DFT results

When Al6P2As3Sb (space group P3m1, trigonal) is calculated with PBEsol, the formation energy is -0.39 eV/atom. When ScZnGaAl (space group Pmmm, orthorhombic) is calculated with r²SCAN, the lattice constant a is 4.001 Å, the lattice constant b is 4.043 Å, the lattice constant c is 4.095 Å, the density is 5.189 g/cm³ and the mean distance to the nearest neighbour is 2.844 Å. We ran PET-OMAD-S (machine-learned potential) on MoRu3Ge2 (space group P4/mmm) and found that its formation energy is -0.19 eV/atom. When unstrained Li2O (antifluorite, Fm-3m) is measured, the highest zone-centre phonon is 520 cm⁻¹ (powder, Raman spectroscopy). We ran BEEF-vdW on Li2O (space group Fm-3m) (+4.5% uniaxial strain along [001], other dimensions held) (remark: without LO-TO splitting) and found that its highest zone-center phonon is 516 cm-1. We ran HSE06 on FrPtCl6 (space group R-3m) and found that its density of states within about 0.4 eV of the Fermi level is 1.126 states/eV per atom and its highest zone-centre vibration of the computed cell is 351.1 cm⁻¹. When MnGaP2O8 (space group C2, monoclinic) (lattice fixed to that of AlGaP2O8) is calculated with BEEF-vdW, the magnetic moment is 0.33 μB/atom. When Mg4Sb2O (space group I4/mmm, tetragonal) is calculated with MACE-MPA-0 (machine-learned potential), the volume is 19.4 Å³/atom. When RhSn2 (space group I4/mcm, tetragonal) (biaxially strained by +2% in the (110) plane) is calculated with r²SCAN, the lowest optical phonon at the zone centre (negative if imaginary) is 84.86 cm⁻¹. When Cd8SeTe7 (space group P-42m) is calculated with r²SCAN, the electron effective mass is 0.09 m_e. When Ag2SeI4 (space group I4/m, tetragonal) (lattice fixed to that of Ag2TeI4) is calculated with WC, the theoretical band gap is 1.31 eV. When Na2InSbI3Br3 (space group P1, triclinic) is calculated with PBEsol, the bulk modulus is 14 GPa. When PbSr3S4 (space group P4/mmm, tetragonal) (lattice fixed to that of BaSr3S4) is calculated with PBEsol, the theoretical band gap is 1.36 eV.